DFT results

Q: What does DFT-r2SCAN give for Li1 S6 Ta1 Te2 W3 (P63/mmc)?
A: The E_f is -0.88 eV atom⁻¹.

Task: estimate the r²SCAN+rVV10 result for Cu2 Ra1 S4 Ti1 (P3121).
Answer: crystal density 4.94 g cm⁻³, decomposition energy (negative if stable) 83 meV per atom and cohesive energy 4.68 eV atom⁻¹

Task: estimate the RPBE result for the (110) surface of Ni4Zn3Ge (Im-3m) (remark: on the NiZn side of (110), C next to Ni, O to Ni and Zn).
Answer: activation barrier Ea for dissociating gaseous CO2 on the surface, calculated with the RPBE functional 1.2 eV, CO2 dissociation TS energy (RPBE) 1.20 eV and RPBE dissociative adsorption energy of CO2 (adjacent fragments) 0.28 eV

Q: What does DFT-r2SCAN give for Al4 As4 Te1 Zn1 (I-4)?
A: The net spin moment is 0.00 μ_B/atom.

Q: What does DFT-r2SCAN give for Co3 Ge1 Sc2 (P63/mmc)?
A: The maximum local magnetic moment is 1.64 μB, the volume magnetization μ0M is 0.48 T, the absolute value of the spin polarization at EF is 2 % and the magnetic energy difference ΔE = E_other − EFM (lowest-energy other order) is 5.4 meV per magnetic atom.

Q: What does r²SCAN+U give for iron(III) selenate (R-3)?
A: The volume is 14.3 Å^3/atom.

When SiC (phase not stated) is measured, the mean surface energy is 2.8 J/m² (ceramic).
Task: estimate the DFT-r2SCAN result for the (10-10) surface of 2H-SiC (P63mc).
Answer: specific surface energy 2.60 J m-2

Q: What does r²SCAN+rVV10 give for Mg2 S4 Sn1 (Fd-3m)?
A: The net spin moment is 0.00 μ_B/atom.

Task: estimate the r²SCAN+rVV10 result for InSe (R-3m).
Answer: modulus of elasticity in shear 15 GPa and modulus of elasticity 38 GPa

Q: What does DFT-r2SCAN give for Ba3 Br1 Ca4 Cl1 H12 (P-6)?
A: The volume is 16.3 Å^3/atom.

Q: What does DFT-r2SCAN give for Mg1 Pd2 Y1 (Fm-3m)?
A: The crystal density is 7.14 g cm⁻³, the decomposition energy (negative if stable) is 28 meV per atom, the cohesive energy is 4.30 eV atom⁻¹ and the density of states at the Fermi level is 0.48 per eV per atom.

In the lab, BaAl2O4 (P63) shows a band gap of 5.8 eV (approximate).
Task: estimate the r²SCAN+rVV10 result for paraelectric barium monoaluminate.
Answer: theoretical E_gap 4.43 eV

Task: estimate the r²SCAN+rVV10 result for the (011) Fe1 Gd1 In12 Se21 surface (P1) (remark: may be polar).
Answer: specific surface energy 0.48 J m-2

Experiment gives Hf1 Mn2 (P63/mmc) a formation enthalpy of -60.9 kJ/mol (powder, high-temperature direct synthesis calorimetry).
Task: estimate the DFT-r2SCAN result for Hf1 Mn2 (R-3m).
Answer: E_f -0.15 eV atom⁻¹

Task: estimate the DFT-r2SCAN result for Ag1 In1 S3 Se1 Sn1 (Ima2).
Answer: modulus of elasticity in shear 23 GPa and modulus of elasticity 62 GPa

Q: What does r²SCAN+rVV10 give for Cs8 F1 H7 S4 Se3 (Pm)?
A: The volume is 27.3 Å^3/atom.